DFT results

## Lu2AgGa (space group Fm-3m)
DFT-r2SCAN results
shear elastic modulus: 42 GPa
Young's modulus: 108 GPa

## Hf2ZrCN2 (space group P63/mmc)
DFT-r2SCAN results
shear elastic modulus: 193 GPa
Young's modulus: 465 GPa

## monoclinic Cu4Lu5N20Zr10 (space group C2/m)
DFT-r2SCAN results
shear elastic modulus: 54 GPa
Young's modulus: 146 GPa

## cubic GaGeNi (space group F-43m)
DFT-r2SCAN results
shear elastic modulus: 43 GPa
Young's modulus: 116 GPa

## monoclinic As3Ga6Ge2P9SnZn3 (space group Cm)
DFT-PBEsol results
shear elastic modulus: 47 GPa
Young's modulus: 118 GPa

## orthorhombic InO5PZn (space group Pnma)
r2SCAN+rVV10 results
shear elastic modulus: 47 GPa
Young's modulus: 127 GPa

## orthorhombic F7Pb2Sb (space group Fmm2)
DFT-r2SCAN results
shear elastic modulus: 21 GPa
Young's modulus: 55 GPa

## monoclinic Br4CdPb (space group P2/c)
r2SCAN+rVV10 results
shear elastic modulus: 10 GPa
Young's modulus: 26 GPa

## orthorhombic Cu6Ga6Th (space group Immm)
DFT-PBEsol results
shear elastic modulus: 66 GPa
Young's modulus: 169 GPa

## β-Li3O4V
r2SCAN+U results
shear elastic modulus: 36 GPa
Young's modulus: 93 GPa

## In3N (space group Imm2)
DFT (LDA) results
shear elastic modulus: 19 GPa
Young's modulus: 50 GPa

## hexagonal GeSe2Ta (space group P-6m2)
r2SCAN+rVV10 results
shear elastic modulus: 31 GPa
Young's modulus: 82 GPa

## orthorhombic Mg2O3V (space group Immm)
DFT-r2SCAN results
shear elastic modulus: 126 GPa
Young's modulus: 305 GPa

## monoclinic NiO16Ti7 (space group P21/m)
DFT-r2SCAN results
shear elastic modulus: 65 GPa
Young's modulus: 176 GPa

## Hf5Sn7O24 (space group P2)
r2SCAN+rVV10 results
shear elastic modulus: 87 GPa
Young's modulus: 227 GPa

## monoclinic K2Mo3O10 (space group C2/c)
DFT-r2SCAN results
shear elastic modulus: 10 GPa
Young's modulus: 27 GPa

## orthorhombic Al2BeO6Si (space group Pnma)
r2SCAN+rVV10 results
shear elastic modulus: 174 GPa
Young's modulus: 426 GPa

## tetragonal AlLiO8V4 (space group I-4)
r2SCAN+U results
shear elastic modulus: 80 GPa
Young's modulus: 207 GPa

## CuAu-ordered CuGaS2
r2SCAN+rVV10 results
shear elastic modulus: 38 GPa
Young's modulus: 101 GPa

## tetragonal AlGa2Nb (space group I-4m2)
DFT-r2SCAN results
shear elastic modulus: 106 GPa
Young's modulus: 254 GPa

## orthorhombic O2Sn (space group Pbcn)
r2SCAN+rVV10 results
shear elastic modulus: 97 GPa
Young's modulus: 249 GPa
measured: O2Sn (P42/mnm): Young's modulus 236 GPa (298 K); O2Sn (rutile, P42/mnm): shear modulus 101.8 GPa

## AgGa(CO3)2 (space group R-3)
r2SCAN+rVV10 results
shear elastic modulus: 39 GPa
Young's modulus: 103 GPa

## triclinic Ca7FeHf6N14 (space group P-1)
DFT-r2SCAN results
shear elastic modulus: 128 GPa
Young's modulus: 308 GPa

## TlAl7Cr8Sb8O48 (space group Cmm2)
DFT-r2SCAN results
shear elastic modulus: 108 GPa
Young's modulus: 281 GPa

## monoclinic Bi2LaNO3 (space group P21/m)
r2SCAN+rVV10 results
shear elastic modulus: 18 GPa
Young's modulus: 49 GPa

## tetragonal AlBCu2S4 (space group I-4)
DFT-r2SCAN results
shear elastic modulus: 50 GPa
Young's modulus: 129 GPa

## cubic HgTe (space group F-43m)
r2SCAN+rVV10 results
shear elastic modulus: 13 GPa
Young's modulus: 36 GPa
measured: shear modulus 14.7 GPa, Young's modulus 39.4 GPa (290 K, Hill average from single-crystal stiffnesses)

## trigonal Ca7Mg2Sb2Te6 (space group P-3m1)
r2SCAN+rVV10 results
shear elastic modulus: 28 GPa
Young's modulus: 69 GPa

## corundum-type Mg4O9Ta2
DFT-r2SCAN results
shear elastic modulus: 86 GPa
Young's modulus: 219 GPa

## LiMg7Te7Cl (space group P-4)
r2SCAN+rVV10 results
shear elastic modulus: 11 GPa
Young's modulus: 28 GPa

## tetragonal BaC2N4Sr (space group P4/nbm)
DFT-r2SCAN results
shear elastic modulus: 35 GPa
Young's modulus: 90 GPa

## triclinic N8Si3SnSr4 (space group P1)
DFT-r2SCAN results
shear elastic modulus: 35 GPa
Young's modulus: 92 GPa